Computed values

double perovskite MoCaSr₂O₆
functional: evGW0 from r2SCAN
evGW0 direct band gap: 4.63 eV
observed: band gap = 2.7 eV (powder, diffuse reflectance)